{"formula": "SnCl3", "sg": "C2/m", "case": "at 4 GPa", "xc": "PBEsol+D3", "remark": "doubtful: the cells may differ in a second way, such as a distortion that only some of them made, so their differences needn't come from the stated change", "computed minimum direct band gap [eV]": 1.464}
{"formula": "Mg3ZnO4", "sg": "Cmmm", "xc": "r²SCAN0", "computed band gap [eV]": 6.55}
{"formula": "Na3EuBi2S6", "sg": "C2/m", "xc": "BEEF-vdW", "net spin moment [Bohr magnetons per atom]": 0.50}
{"formula": "Sr2Lu2Cu2Se3S3", "sg": "Cm", "xc": "DFT (PBEsol)", "E_form [eV/atom]": -1.63}
{"formula": "Fe2Ni2Ga", "sg": "R-3m", "xc": "r2SCAN meta-GGA", "average DOS within approximately ±0.2 eV of the Fermi level [states/eV per atom]": 0.789, "degree of spin polarisation around E_F [%]": -60.88, "maximum site-projected spin moment [μB]": 2.877}
{"formula": "Pt4Si3Ge", "sg": "Pm", "xc": "r2SCAN meta-GGA", "average DOS within approximately ±0.2 eV of the Fermi level [states/eV per atom]": 0.223}
{"formula": "Ca3PBr3", "sg": "Pm-3m", "xc": "DFT (PBEsol)", "volume per atom [Å³/atom]": 27.9}
{"formula": "CsGaAsH", "sg": "P3m1", "xc": "r2SCAN meta-GGA", "frequency of the lowest Γ-point optical mode (negative values denote imaginary frequencies) [cm^-1]": 65.87}
{"formula": "delta-Al3Ni2", "sg": "P-3m1", "xc": "r2SCAN meta-GGA", "E_form [eV/atom]": -0.64, "experiment": "formation enthalpy = -67.5 kcal/mol (298 K)"}
{"formula": "CsInTe2", "sg": "I-4m2", "xc": "PET-OMat-S (machine-learned potential)", "volume per atom [Å³/atom]": 42.0, "experiment": "CsInTe2 (C2/c): volume = 42.56 Å³/atom (293 K, diffraction)"}
{"formula": "CuGaI4", "sg": "I-4", "case": "at 1 GPa", "xc": "DFT (PBEsol)", "frequency of the lowest Γ-point optical mode (negative values denote imaginary frequencies) [cm^-1]": 44.04}
{"formula": "CsIn2NbTe4", "sg": "I-42m", "xc": "DFT (PBEsol)", "remark": "doubtful", "static ε_r": 22.1}